tetragonal TiNbO4 (I-4m2), (100) surface, 3.9 Å film | WC | calculated band gap 0.0 eV
orthorhombic B3SbAs2 (Imm2) | HSEsol | calculated band gap 1.4 eV
monoclinic ordered GeS0.5Se0.5 (P2_1/m), free-standing 2D crystal, 2 layers | LDA | calculated band gap 1.2 eV; vs measured: bulk GeS0.5Se0.5 (alloy, Pnma): band gap 1.28 eV (optical absorption)
zinc-blende AlP (F-43m), (110) surface, 3.8 Å film | PBE+D3 | calculated band gap 2.3 eV; vs measured: bulk AlP (F-43m): band gap 2.45 eV (300 K)
alpha-germanium monotelluride | HSE06 | calculated band gap 0.8 eV; vs measured: optical gap 0.5 eV
rocksalt lead(II) selenide, (110) surface, 11.0 Å film | r2SCAN+rVV10 | calculated band gap 0.2 eV; vs measured: bulk PbSe (halite, Fm-3m): band gap 0.26 eV (298 K)
K4HgP2 (R-3m), (11-20) surface, 8.4 Å film | HSE06@PBE | calculated band gap 1.0 eV
CsK (P4/mmm) | MS2 (remark: doubtful: it relaxed to a cell whose proportions differ from the given one's by over 8%) | calculated band gap 0.0 eV
rhombohedral LaYScAlO6 (R3) | HSEsol | calculated band gap 6.2 eV
hexagonal CsVBr3 (P6_3/mmc) | LDA (remark: not the ground state; doubtful: the gap is so narrow that the bands may be crossed or inverted) | calculated band gap 0.1 eV
tetragonal Ti2Zn5Rh (I4/mmm) | PBEsol | calculated band gap 0.0 eV
orthorhombic ordered Ga0.2Al0.8P (Imm2), (100) surface, 3.9 Å film | HSE06@PBE | calculated band gap 3.0 eV